DFT results

MACE-MPA-0 (machine-learned potential) run on ScGe₂SbTe₅ [#156] (remark: doubtful: it includes the strain energy of another functional's geometry) finished: ΔEf = -0.42 eV/atom
PW91 run on GeInSbSe4 [I-4m2], on the lattice of GeBiSbSe4 (remark: doubtful) finished: density of electronic states g(E) within roughly 0.2 eV on either side of the Fermi level = 0.223 states/eV per atom
DFT-PBEsol run on In3AlSb4 [R3m], +1.5% biaxial strain in the (0001) plane finished: atomic volume = 34.0 Å³/atom
PET-OMat-S (machine-learned potential) run on Fe₆AlPN₂ [#121] (remark: without LO-TO splitting) finished: highest Γ-point phonon frequency = 626 cm⁻¹
HSE06@PBE run on Na₂SnO₂ (sodium stannite) [#19] finished: calculated minimum direct energy gap = 3.258 eV
DFT-PBE run on Pb₂O₃ (dilead trioxide) [#14] finished: hole effective mass mh* harmonically averaged over directions = 2.470 mₑ
AM05 run on hexagonal YAlO3 [P63/mmc] (remark: doubtful: it includes the strain energy of another functional's geometry) finished: relative energy vs. the I4/mcm polymorph = 59.20 meV per atom
DFT-HSE06 run on HfSe2 [P63/mmc], at 2 GPa finished: calculated VBM–CBM gap = 0.00 eV; vs lab value: HfSe2 (P-3m1) at ambient pressure: band gap 1.1 eV
DFT-PBE run on CsInCl₂ [#63], +4.5% shear, axes [100] and [001] finished: mean nearest-neighbour distance = 3.171 Å, distance from chlorine to the closest atom in its first coordination shell = 3.009 Å, distance from chlorine to the furthest atom in its first coordination sphere = 3.565 Å
PET-OMAD-S (machine-learned potential) run on NbGeCSi [#156] finished: lowest optical phonon frequency at Γ (imaginary shown as negative) = 124.5 cm⁻¹
PBEsol+SOC run on Au₃In [#65] (remark: doubtful) finished: density of electronic states g(E) within roughly 0.2 eV on either side of the Fermi level = 0.256 states/eV per atom, avg. Fermi velocity vF = 11.64 10⁵ m/s
LDA+U run on LiBiV₄O₁₂ [#2] finished: calculated minimum direct energy gap = 1.548 eV